Calculated properties

Calculations on LaLuTaNbO$_8$ (space group No. 3) (+2% biaxial strain parallel to (010), zero out-of-plane strain) with LAK yield a conduction-band effective mass of 2.57 m₀.

Calculations on Li$_2$AuSn (space group No. 216) (using the Li$_2$AuGe cell parameters) with PET-MAD-S 1.6 (machine-learned potential) yield a frequency of the lowest Γ-point optical mode (negative values denote imaginary frequencies) of 160.3 1/cm.

Calculations on FeCoNi (space group No. 44) with DFT (PBEsol) yield a longest center-to-vertex distance in the Fe coordination polyhedron of 2.485 Å.

With DFT (PBEsol), we obtain for a sheet of SrBi$_2$Se$_4$ an ionization potential (IP) of 6.1 eV.

With MS2, we obtain for klockmannite CuSe (space group No. 194) (+0.8% [0001] uniaxial strain) a calculated band-gap energy of 0.0 eV.

Calculations on BaCaTi2O6 (space group P4/mmm) (+2.25% shear strain between [110] and [001]) with DFT (PBEsol) (remark: doubtful) yield a hole conductivity effective mass (directional harmonic mean) of 1.162 m₀.

Calculations on Fe$_2$Co$_4$InPb (space group No. 166) with DFT (PBE) yield a largest single-site spin moment (m$_{max}$) of 2.927 Bohr magnetons.

With DFT (PBE), we obtain for B2 PtTi a cell volume per atom of 16 Å^3/atom. Experimentally, it has a volume of 16.26 Å³/atom (diffraction).

Calculations on CaFCl (space group No. 129) ((001) in-plane biaxial strain of +0.75%) with MACE-MPA-0 (machine-learned potential) yield a cell volume per atom of 18 Å^3/atom. Measurements on unstrained CaFCl (P4/nmm) find a volume of 17.23 Å³/atom (diffraction).

Calculations on Mg$_2$GeSnO$_6$ (space group No. 9) ((100) in-plane biaxial strain of +0.5%) with r2SCAN meta-GGA yield a longest center-to-vertex distance in the Ge coordination polyhedron of 1.807 Å and a (100) out-of-plane strain of -0.340 %.

With DFT (PBE), we obtain for Pb2HfNbS6 (space group Pmm2) a ΔE$_f$ of -0.8 eV per atom.

Calculations on InSc$_3$N$_4$ (space group No. 187) with RPBE yield a calculated E$_g$ (direct) of 1.438 eV.

With SevenNet-0 (machine-learned potential), we obtain for 2H-SiGe a cell volume per atom of 22 Å^3/atom.

Calculations on W3MoO12 (space group P4) with DFT (PBE) (remark: doubtful: it includes the strain energy of another functional's geometry) yield a ΔE$_f$ of -2.1 eV per atom.

Calculations on SnSi$_4$Ge$_5$ (space group No. 160) with DFT (PBEsol) yield a cell volume per atom of 23 Å^3/atom.

Calculations on HfSiC$_2$ (space group No. 160) (+0.5% [1-100] uniaxial strain) with r2SCAN meta-GGA yield a calculated E$_g$ (direct) of 1.578 eV.

With revPBE, we obtain for WCrSiN (space group No. 25) (using the WMoSiN cell parameters) a near-Fermi-level density of states (DOS, window half-width ≈ 0.2 eV) of 0.517 states/eV per atom, a mean carrier speed at the Fermi energy of 2.564 10⁵ m/s, a spin polarization near the Fermi level of 22.68 % and a largest single-site spin moment (m$_{max}$) of 1.508 Bohr magnetons.

With DFT (PBEsol), we obtain for TiMo2TaS8 (space group P3m1) a near-Fermi-level density of states (DOS, window half-width ≈ 0.4 eV) of 0.281 states/eV per atom.

With DFT (PBE), we obtain for GaAl$_2$N$_3$ (space group No. 156) ((0001) in-plane biaxial strain of +1%) a calculated E$_g$ (direct) of 2.754 eV. Measurements on GaAl2N3 (alloy, P63mc) find a band gap of 4.87 eV (film, optical transmittance and reflectance).

With SevenNet-l3i5+D3(BJ) (machine-learned potential), we obtain for Cd$_2$AsI (space group No. 160) a frequency of the lowest Γ-point optical mode (negative values denote imaginary frequencies) of 25.13 1/cm.

Calculations on RhGe (space group No. 194) with DFT (PBE) yield a cell volume per atom of 16 Å^3/atom. Experiment gives RhGe (Pnma) a volume of 15.01 Å³/atom (diffraction).

Calculations on KSrCO$_3$F (space group No. 187) (+1.5% [0001] uniaxial strain) with DFT (PBEsol) yield a static ε$_r$ of 12.

With PET-MAD-S 1.6 (machine-learned potential), we obtain for CsKPtCl$_3$Br$_3$ (space group No. 160) a frequency of the lowest Γ-point optical mode (negative values denote imaginary frequencies) of 30.67 1/cm.

With r2SCAN meta-GGA, we obtain for a sheet of NbSSe (remark: doubtful) a work function Φ of 6.0 eV.